Simulation summary

* trimolybdenum phosphide (Mo3P) in #223, on the lattice of V3P: r2SCAN meta-GGA calculated band gap 0.00 eV; vs experiment: unstrained Mo3P (I-42m): band gap = 0 eV (a metal, no gap)